BeAg2GeSe4 (C2) | MACE-MPA-0 (machine-learned potential) | atomic volume: 23.6 Å^3/atom
MgAg2SiS2TeSe (Cc) | DFT-r2SCAN | atomic volume: 26.2 Å^3/atom
TiC (titanium carbide) (P6_3/mmc), at 4 GPa | GFN1-xTB (tight binding) | atomic volume: 10.3 Å^3/atom; vs lab value: TiC (Fm-3m) at ambient pressure: volume 10.13 Å³/atom (diffraction)
ScMnIr4 (F-43m) | rMS-RPBEl (remark: not the ground state) | atomic volume: 16.2 Å^3/atom
Al2SbBi (P-4m2) | LC-ωPBE | atomic volume: 29.1 Å^3/atom
Hf2Nb3RuN6 (Amm2) | DFT-HSE06 | atomic volume: 10.9 Å^3/atom
Sc2S2Te (P-3m1) | DFT-PBEsol | atomic volume: 22.1 Å^3/atom
Pt4NiAg (P4/mmm), antiferromagnetic order between adjacent (100) planes | DFT-r2SCAN | atomic volume: 14.9 Å^3/atom
ordered Cd0.4Zn0.6Se0.2S0.2Te0.6 (Cm) | DFT-PBEsol | atomic volume: 27.3 Å^3/atom
Ag2GeS3 (Cmc2_1), +1.6% (100) biaxial strain | DFT-r2SCAN | atomic volume: 22.5 Å^3/atom; vs lab value: unstrained Ag2GeS3 (Cmc21): volume 22.06 Å³/atom (diffraction)
HfSc2Pt2Ag3 (Amm2), at 5 GPa | DFT-r2SCAN | atomic volume: 18.1 Å^3/atom
MgYAu2 (P6_3/mmc) | PET-OMAD-S (machine-learned potential) | atomic volume: 20.5 Å^3/atom
KGaSnS4 (I-4) | BEEF-vdW | atomic volume: 29.8 Å^3/atom
Y3N2 (R-3m) | MACE-MPA-0 (machine-learned potential) | atomic volume: 18.7 Å^3/atom
ordered GeTe0.5S1.5 (C2), +1% [010] uniaxial strain | DFT-PBEsol | atomic volume: 26.4 Å^3/atom
BiSe2 (bismuth diselenide) (C2/m) | HSE06+D3 | atomic volume: 27.9 Å^3/atom
CsSnH (P21/m) | DFT-PBEsol | atomic volume: 32.3 Å^3/atom
Ni2CuSn (Amm2) | DFT-r2SCAN | atomic volume: 13.0 Å^3/atom; vs lab value: Ni2CuSn (Fm-3m): volume 13.05 Å³/atom (diffraction)
ordered Hg0.4Zn0.6S (R3m) | DFT-r2SCAN | atomic volume: 22.0 Å^3/atom
LaAg6Si2 (P4/mmm) | DFT-PBEsol | atomic volume: 18.0 Å^3/atom
K4InBrCl4 (Cm), -2.4% (001) biaxial strain | DFT-r2SCAN | atomic volume: 31.4 Å^3/atom
Al2PAs (P-4m2) | DFT-r2SCAN | atomic volume: 21.6 Å^3/atom
Ti6Al3C2N (P6_322), +1.5% (0001) biaxial strain | DFT-r2SCAN | atomic volume: 13.9 Å^3/atom
Mg4Hg2STe5 (P3m1), at 3 GPa | TM | atomic volume: 23.9 Å^3/atom
LiSr2CuO4 (P4/mmm) | DFT-PBEsol | atomic volume: 13.0 Å^3/atom
NbF4 (I4/mmm), +1% biaxial strain in the (001) plane | rVV10 | atomic volume: 13.7 Å^3/atom
B3 magnesium selenide, +1.5% (001) biaxial strain | DFT-r2SCAN | atomic volume: 26.4 Å^3/atom
CaF2-type nickel disilicide, -1.5% (001) biaxial strain | DFT-PBEsol | atomic volume: 12.9 Å^3/atom; vs lab value: unstrained NiSi2 (Fm-3m): volume 13.17 Å³/atom (diffraction)
PbCdSTe (R3m) | DFT-PBEsol | atomic volume: 33.8 Å^3/atom
Ti3Si (Fm-3m) | DFT-PBEsol | atomic volume: 15.0 Å^3/atom
MnNi2 (P2_1/m) | DFT-PBEsol | atomic volume: 10.8 Å^3/atom
Ba3Sr5Mg (Imm2), -0.75% (010) biaxial strain | DFT-PBEsol | atomic volume: 49.2 Å^3/atom